Calculated properties

r2SCAN gives Ga2Ni3Pt4 [No. 12] (remark: metallic, and in good metals electrons carry most of the heat) a B/G of 3.54, a speed of longitudinal sound waves of 4.44 km/s, a shear sound velocity of 2.01 km/s, a mean sound speed of 2.27 km/s, a T_Debye of 284 K and a glass limit of κ_lat of 0.83 W/mK.

r²SCAN+rVV10 gives AsLa4SeTe2 [No. 10] (remark: metallic, and in good metals electrons carry most of the heat) a B/G of 1.88, a speed of longitudinal sound waves of 4.18 km/s, a shear sound velocity of 2.33 km/s, a mean sound speed of 2.60 km/s, a T_Debye of 246 K and a glass limit of κ_lat of 0.50 W/mK.

r2SCAN predicts that Co5Ir2 [No. 12] (remark: metallic, and in good metals electrons carry most of the heat) has a B/G of 2.18, a speed of longitudinal sound waves of 5.24 km/s, a shear sound velocity of 2.79 km/s, a mean sound speed of 3.12 km/s, a T_Debye of 404 K and a glass limit of κ_lat of 1.1 W/mK.

r2SCAN gives Cu8Zn3 [C2/m] (remark: metallic, and in good metals electrons carry most of the heat) a B/G of 2.97, a speed of longitudinal sound waves of 4.90 km/s, a shear sound velocity of 2.36 km/s, a mean sound speed of 2.65 km/s, a T_Debye of 345 K and a glass limit of κ_lat of 1.0 W/mK.

r2SCAN predicts that Ga3Mn5 [No. 65] (remark: metallic, and in good metals electrons carry most of the heat) has a B/G of 1.42, a speed of longitudinal sound waves of 4.61 km/s, a shear sound velocity of 2.78 km/s, a mean sound speed of 3.07 km/s, a T_Debye of 378 K and a glass limit of κ_lat of 0.97 W/mK.

r2SCAN gives Sc6Pt5In [Cmmm] (remark: metallic, and in good metals electrons carry most of the heat) a B/G of 3.66, a speed of longitudinal sound waves of 4.17 km/s, a shear sound velocity of 1.86 km/s, a mean sound speed of 2.10 km/s, a T_Debye of 237 K and a glass limit of κ_lat of 0.63 W/mK.

r2SCAN predicts that AgAl2AuO4 [No. 187] has a B/G of 2.70, a speed of longitudinal sound waves of 5.89 km/s, a shear sound velocity of 2.94 km/s, a mean sound speed of 3.29 km/s, a T_Debye of 440 K and a glass limit of κ_lat of 1.3 W/mK.

r²SCAN+rVV10 predicts that C22H36MnN6O12 [P-1] has a B/G of 2.22, a speed of longitudinal sound waves of 4.20 km/s, a shear sound velocity of 2.23 km/s, a mean sound speed of 2.49 km/s, a T_Debye of 364 K and a glass limit of κ_lat of 1.2 W/mK.

r2SCAN predicts that Al3N5Sr3 [No. 2] has a B/G of 1.97, a speed of longitudinal sound waves of 6.67 km/s, a shear sound velocity of 3.67 km/s, a mean sound speed of 4.09 km/s, a T_Debye of 498 K and a glass limit of κ_lat of 1.3 W/mK.

r²SCAN+U gives Al4MgNiO8 [No. 160] a B/G of 1.91, a speed of longitudinal sound waves of 9.36 km/s, a shear sound velocity of 5.20 km/s, a mean sound speed of 5.79 km/s, a T_Debye of 817 K and a glass limit of κ_lat of 2.5 W/mK.

r2SCAN predicts that CaS3O10 [P21/c] has a B/G of 1.60, a speed of longitudinal sound waves of 4.73 km/s, a shear sound velocity of 2.76 km/s, a mean sound speed of 3.06 km/s, a T_Debye of 381 K and a glass limit of κ_lat of 0.99 W/mK.

r²SCAN+rVV10 predicts that Ca2AuSb [Fm-3m] has a B/G of 1.66, a speed of longitudinal sound waves of 3.79 km/s, a shear sound velocity of 2.19 km/s, a mean sound speed of 2.43 km/s, a T_Debye of 245 K and a glass limit of κ_lat of 0.52 W/mK.

r2SCAN gives Cs2WO4 [Pnma] a B/G of 3.55, a speed of longitudinal sound waves of 2.39 km/s, a shear sound velocity of 1.08 km/s, a mean sound speed of 1.22 km/s, a T_Debye of 127 K and a glass limit of κ_lat of 0.31 W/mK.

r2SCAN gives PdSc2Zr [No. 123] (remark: metallic, and in good metals electrons carry most of the heat) a B/G of 2.32, a speed of longitudinal sound waves of 4.87 km/s, a shear sound velocity of 2.55 km/s, a mean sound speed of 2.85 km/s, a T_Debye of 308 K and a glass limit of κ_lat of 0.73 W/mK.

r2SCAN predicts that tetragonal LaOF [P4/nmm] has a B/G of 2.20, a speed of longitudinal sound waves of 5.55 km/s, a shear sound velocity of 2.95 km/s, a mean sound speed of 3.30 km/s, a T_Debye of 388 K and a glass limit of κ_lat of 1.0 W/mK.

r2SCAN gives CoPSc [No. 62] (remark: metallic, and in good metals electrons carry most of the heat) a B/G of 1.52, a speed of longitudinal sound waves of 7.31 km/s, a shear sound velocity of 4.33 km/s, a mean sound speed of 4.80 km/s, a T_Debye of 597 K and a glass limit of κ_lat of 1.6 W/mK.

r2SCAN predicts that CuO4Se [No. 20] has a B/G of 1.21, a speed of longitudinal sound waves of 3.72 km/s, a shear sound velocity of 2.33 km/s, a mean sound speed of 2.57 km/s, a T_Debye of 318 K and a glass limit of κ_lat of 0.80 W/mK.

r2SCAN predicts that perovskite-type BNdRh3 (remark: metallic, and in good metals electrons carry most of the heat) has a B/G of 2.22, a speed of longitudinal sound waves of 5.40 km/s, a shear sound velocity of 2.86 km/s, a mean sound speed of 3.20 km/s, a T_Debye of 385 K and a glass limit of κ_lat of 1.0 W/mK.

r2SCAN gives H2O2Zn [No. 19] a B/G of 2.58, a speed of longitudinal sound waves of 4.58 km/s, a shear sound velocity of 2.32 km/s, a mean sound speed of 2.60 km/s, a T_Debye of 354 K and a glass limit of κ_lat of 1.1 W/mK.

r²SCAN+rVV10 predicts that Ba2P2Pt [No. 12] (remark: metallic, and in good metals electrons carry most of the heat) has a B/G of 1.88, a speed of longitudinal sound waves of 3.97 km/s, a shear sound velocity of 2.21 km/s, a mean sound speed of 2.47 km/s, a T_Debye of 247 K and a glass limit of κ_lat of 0.53 W/mK.

r²SCAN+rVV10 predicts that C24H16Cl4Cu2FeN8 [No. 2] has a B/G of 2.59, a speed of longitudinal sound waves of 3.80 km/s, a shear sound velocity of 1.92 km/s, a mean sound speed of 2.15 km/s, a T_Debye of 286 K and a glass limit of κ_lat of 0.85 W/mK.

r²SCAN+rVV10 gives F2GeOSn [No. 12] a B/G of 1.48, a speed of longitudinal sound waves of 2.91 km/s, a shear sound velocity of 1.73 km/s, a mean sound speed of 1.92 km/s, a T_Debye of 222 K and a glass limit of κ_lat of 0.54 W/mK.

r2SCAN predicts that GeS4Se3Y8 [No. 166] (remark: metallic, and in good metals electrons carry most of the heat) has a B/G of 1.67, a speed of longitudinal sound waves of 5.46 km/s, a shear sound velocity of 3.15 km/s, a mean sound speed of 3.50 km/s, a T_Debye of 368 K and a glass limit of κ_lat of 0.82 W/mK.

In the lab, LaSbTe (P4/nmm) shows a Debye temperature of 244.5 K (calorimetric, low-temperature C/T against T^2 fit). r²SCAN+rVV10 predicts that LaSbTe [Pnma] has a B/G of 1.57, a speed of longitudinal sound waves of 3.88 km/s, a shear sound velocity of 2.28 km/s, a mean sound speed of 2.53 km/s, a T_Debye of 239 K and a glass limit of κ_lat of 0.47 W/mK.